Calculated properties

formula & symmetry & system & method & remark & result & observed \\
\hline
MnIrSe & No. 216 & - & r2SCAN & - & calculated density 10.25 g/cc; decomposition energy ΔEd (compound minus competing phases) 503 meV atom⁻¹; cohesive energy of the solid 4.42 eV/atom; N(EF) 0.47 per eV per atom & - \\
Ni₁₁AuSn₄Te₈ & No. 194 & - & LDA & - & enthalpy of formation -0.24 eV/atom & - \\
AgSc₁₅O₁₆(SeO₃)₈ & No. 1 & - & HSE06 & - & computed bandgap energy 2.13 eV & - \\
Ba₄WO₇ & No. 4 & - & HSE06 & - & enthalpy of formation -2.67 eV/atom & - \\
omega-phase zirconium & - & - & r2SCAN & - & average volume per atom 23.1 Å3/atom & Zr (Im-3m): volume 23.72 Å³/atom (diffraction) \\
Mn13Ge2 & P-1 & - & r2SCAN & - & net spin moment 0.00 μB/atom & - \\
Y₅Ru₃ & No. 193 & - & PBEsol & - & bulk modulus 85 GPa & - \\
L12 YPt₃ & - & (111) surface & r2SCAN & - & work function 4.35 eV & - \\
Ba₃Sc₂Te₂O₁₂ & No. 115 & - & r2SCAN & - & average volume per atom 14.0 Å3/atom & - \\
Zr₅N₆ & No. 194 & - & r2SCAN & - & average volume per atom 12.0 Å3/atom & - \\
KSrSc6Au8Ge8 & P31m & - & r2SCAN & - & bulk modulus 81 GPa & - \\
La₄NiN₂ & No. 63 & - & r2SCAN & - & calculated density 6.82 g/cc; decomposition energy ΔEd (compound minus competing phases) 81 meV atom⁻¹; cohesive energy of the solid 5.17 eV/atom; N(EF) 0.65 per eV per atom & - \\
LaIr₂Si₂ & No. 139 & (001) surface, a different cut & r2SCAN & - & work function 2.27 eV & - \\
LuHgHf₂N₂ & No. 194 & (10-12) surface & r2SCAN & - & E_surf 1.77 J m-2 & - \\
LiV₃Cu₃ & No. 65 & (010) surface & RPBE & - & adsorption energy of atomic oxygen at the GGA-RPBE level -0.16 eV; RPBE-calculated adsorption energy E_ads for CO -0.94 eV; energy of adsorption of O minus that of CO using the Hammer–Hansen–Nørskov revised PBE (RPBE) functional 0.78 eV & - \\
Si (silicon) & - & - & a search for surface states (r2SCAN) & - & computed surface band gap 0.31 eV & - \\
BaCo₂(AsO₄)₂ (BCAO) & No. 148 & - & r2SCAN+U & - & calculated density 5.19 g/cc; decomposition energy ΔEd (compound minus competing phases) -28 meV atom⁻¹ & - \\
RaHfS₃ & No. 194 & - & HSE06 & - & computed Eg^dir 0.98 eV & - \\
LiRuAl₂ & No. 123 & - & r2SCAN & - & calculated density 4.82 g/cc; cohesive energy of the solid 4.29 eV/atom; N(EF) 0.233 per eV per atom & - \\
B2 TiCo & Pm-3m & (211) surface & r2SCAN & - & E_surf 2.64 J m-2 & - \\
TiV₂Ru₂ & No. 139 & (114) surface & r2SCAN & - & E_surf 2.99 J m-2 & - \\
Cs₃ErAs₂ & No. 206 & - & r2SCAN & - & enthalpy of formation -0.78 eV/atom & - \\
RuIr3Zn12 & P-6m2 & (21-30) surface & r2SCAN & - & E_surf 1.27 J m-2 & - \\
WNi₅Cu₃ & No. 38 & - & r2SCAN & - & bulk modulus 216 GPa & - \\
Hf₂CuBi₂ & No. 139 & - & r2SCAN+rVV10 & the magnetic order is undecided & largest atom-resolved magnetic moment 0.18 μ_B; spontaneous magnetization 0.00 T; absolute spin polarisation at the Fermi level 0.00 %; energy of the lowest non-ferromagnetic order relative to the ferromagnetic state -1 meV per magnetic atom & - \\
Zr₃Ta₂Ga₃C & No. 63 & - & r2SCAN & - & elastic shear modulus 89 GPa; Young's modulus E 222 GPa & - \\
Ca₇CuZn₈O₁₆ & No. 31 & - & r2SCANh & - & average volume per atom 11.6 Å3/atom & - \\
eringaite (calcium scandium silicate) & - & - & r2SCAN+U ΔSCF, scaled to measurement & - & estimated energy of the first Ce³⁺ 4f–5d absorption band 2.68 eV & - \\
SrRh₂P₄ & No. 139 & (321) surface & r2SCAN & - & work function 4.02 eV & - \\
alpha-manganese arsenide & No. 194 & - & r2SCAN & - & enthalpy of formation -0.45 eV/atom & formation enthalpy -57 kJ/mol, or -0.295 eV/atom (hexagonal, 298 K) \\
Hg₂Ta₂O₇ & No. 227 & (111) surface & r2SCAN & may be polar & E_surf 1.21 J m-2 & - \\
Rb₂SrB₃CN₂ & No. 5 & - & PBEsol & - & net spin moment 0.00 μB/atom & - \\